At the r²SCAN+rVV10 level, rhombohedral gold tin telluride AuSn₂Te in R3m shows a hyperbolic bandwidth of 0.00 eV and a mean imaginary part of the interband dielectric function from 800 to 2500 nm of 61.
According to r²SCAN+rVV10, monoclinic BiS₂ (bismuth disulfide) in C2/m has a bulk elastic modulus of 26 GPa. In experiments on BiS2 (monoclinic high-pressure phase, C2/m), the bulk modulus is 35.5 GPa (powder XRD in diamond anvil cell).
At the r2SCAN level, hexagonal TiRhAl intermetallic in P6̄2m shows a Ti 3d PDOS at EF (states/eV/Ti atom) of 0.58, a Rh 4d PDOS at EF (states/eV/Rh atom) of 0.16 and an Al 3p PDOS at EF (states/eV/Al atom) of 0.15.
At the r2SCAN level, tetragonal calcium gold aluminum silicide Ca₂Au₄AlSi₃ in P4̄m2 shows a nearest-neighbour bond length d(Au–Si) of 2.44 angstrom, a nearest-neighbour bond length d(Au–Al) of 2.56 angstrom and a nearest-neighbour bond length d(Ca–Si) of 3.20 angstrom.
At the r2SCAN level, tetragonal WFeIr₆ intermetallic in P4/mmm shows a C11 of 663 GPa, a C12 of 126 GPa, a C13 of 238 GPa, a C33 of 552 GPa, a C44 of 267 GPa and a C66 of 134 GPa.
At the r2SCAN level, monoclinic chromium protactinium selenide CrPaSe₄ in C2/c shows an electron effective mass for density of states calculations of 2.5 m₀, an effective density of states in the conduction band at 300 K of 1e+20 cm⁻³, a separation between the lowest conduction band and the next one of the same spin of 0.00 eV, a separation between the spin-up and spin-down conduction band minima of 0.44 eV, a hole effective mass of 0.74 m₀ and a hole density-of-states effective mass of 0.79 m₀.
According to r²SCAN+rVV10, monoclinic C₃H₁₀N₉NaO₅ in Pc has an average Bader volume of Na of 8.4 Å^3, an average Bader volume of C of 6.7 Å^3, an average Bader volume of O of 18.2 Å^3, an average Bader volume of N of 12.9 Å^3 and an average Bader volume of H of 1.8 Å^3.
At the r2SCAN level, monoclinic CsYP₂O₇ (cesium yttrium pyrophosphate) in P2₁/c shows an average Bader volume of Cs of 37.1 Å^3, an average Bader volume of Y of 12.6 Å^3, an average Bader volume of P of 2.8 Å^3 and an average Bader volume of O of 17.6 Å^3.
At the r2SCAN level, orthorhombic erbium iron carbide Er₂FeC₄ in Ibam shows an elastic shear modulus of 73.4 GPa, an elastic modulus of 191 GPa, a Poisson's ratio of 0.30, a mass density of 8.36 g cm⁻³, a bulk modulus (K) of 158 GPa and a universal elastic anisotropy index of 1.1.
At the r2SCAN level, TiFeP in P-62m shows an average Bader volume of Ti of 9.3 Å^3, an average Bader volume of Fe of 11.6 Å^3 and an average Bader volume of P of 16.7 Å^3.
According to r2SCAN, monoclinic calcium scandium sulfide CaSc₅S₆ in C2/m has an elastic shear modulus of 58.4 GPa, an elastic modulus of 146 GPa, a Poisson's ratio of 0.25, a mass density of 3.45 g cm⁻³, a bulk modulus (K) of 97.6 GPa and a universal elastic anisotropy index of 1.1.
According to r2SCAN, orthorhombic La₄Rh₂Ir intermetallic in Fdd2 (remark: metallic, and in good metals electrons carry most of the heat) has a Pugh ratio (K/G) of 3.54, a longitudinal acoustic velocity of 3.19 km s⁻¹, a shear-wave speed cs of 1.45 km s⁻¹, an average acoustic velocity of 1.63 km s⁻¹, a characteristic Debye temperature Θ of 159 K and a minimum lattice thermal conductivity of 0.36 W/mK.
At the r2SCAN level, rhombohedral Y₃Fe₇Al₂ intermetallic in R3̄m shows an average Bader volume of Y of 15.3 Å^3, an average Bader volume of Fe of 17.7 Å^3 and an average Bader volume of Al of 12.6 Å^3.
According to r2SCAN, tetragonal barium platinum antimonide BaPt₆Sb₄ in I4̄2m has a volume-specific absorption cross-section σ_abs/V of a small sphere in H₂O (400–700 nm) of 16 μm²/μm³ and a volume-specific absorption cross-section σ_abs/V of a small sphere in H₂O (700–1350 nm) of 5.7 μm²/μm³.
At the r2SCAN level, monoclinic titanium silver silicide Ti₄AgSi₄ in C2/m shows an elastic shear modulus of 87.1 GPa, an elastic modulus of 218 GPa, a Poisson's ratio of 0.25, a mass density of 4.98 g cm⁻³, a bulk modulus (K) of 147 GPa and a universal elastic anisotropy index of 0.27.
According to r2SCAN, L12 Co₃Nb in Pm3̄m has an optical reflectivity R at 450 nm of 69 %, an optical reflectivity R at 550 nm of 65 %, an optical reflectivity R at 633 nm of 66 % and an optical reflectivity R at 650 nm of 66 %.
According to r²SCAN+rVV10, triclinic C₁₃H₉ClO₂ in P1̄ has an elastic shear modulus of 4.3 GPa, an elastic modulus of 11.5 GPa, a Poisson's ratio of 0.34, a mass density of 1.53 g cm⁻³, a bulk modulus (K) of 11.7 GPa and a universal elastic anisotropy index of 2.4.
According to r2SCAN, orthorhombic Mo₂O₁₁P₂ in Pnma has a hole mass along the b-axis of 7.6 m₀, a hole effective mass along the c axis of 12 m₀ and an effective mass of holes in the a direction of 15 m₀.
At the r²SCAN shifted to the HSE06 gap level, rhombohedral AgOSY in R3̄m shows a theoretical blueshift of the absorption onset from the bandgap of 0.26 eV, a direct absorption edge (α = 10 μm⁻¹) of 3.65 eV, an α_direct at λ = 589 nm of 0.016 per μm and a limiting efficiency of a 0.5-micrometre-thick solar cell based on the direct absorption spectrum of 13.4 %.
At the r2SCAN level, Ag4In2Al in Cm shows a main component Vzz of the EFG tensor at Al of -1.85 ×10²¹ V/m², a η of the EFG at Al of 0.06, an Al quadrupolar coupling magnitude of 6.56 MHz and a highest Al NQR frequency of 1.97 MHz.
According to r²SCAN+rVV10 shifted to the HSE06 gap, C5H4ClN3O2 in Pnma has a real part of the refractive index for E ∥ a at 589 nm of 2.15, a refractive index nb at 589 nm of 1.53 and a n (E ∥ c, λ = 589 nm) of 2.21.
According to r²SCAN+rVV10, monoclinic rubidium radium vanadium sulfide RbRaVS₄ in P2₁/m has an electron band mass of 2.60 m₀.
According to r2SCAN, BaSr5 in C2/m has an E_f of -0.02 eV atom⁻¹.
At the r²SCAN+rVV10 level, monoclinic thallium magnesium bromide Tl₂Mg₃Br₈ in C2/m shows a distance to the convex hull of 49 meV/atom, a cohesive energy of the solid of 3.13 eV atom⁻¹, a mass density of 4.58 g cm⁻³ and an E_form (SOC) of -1.411 eV atom⁻¹.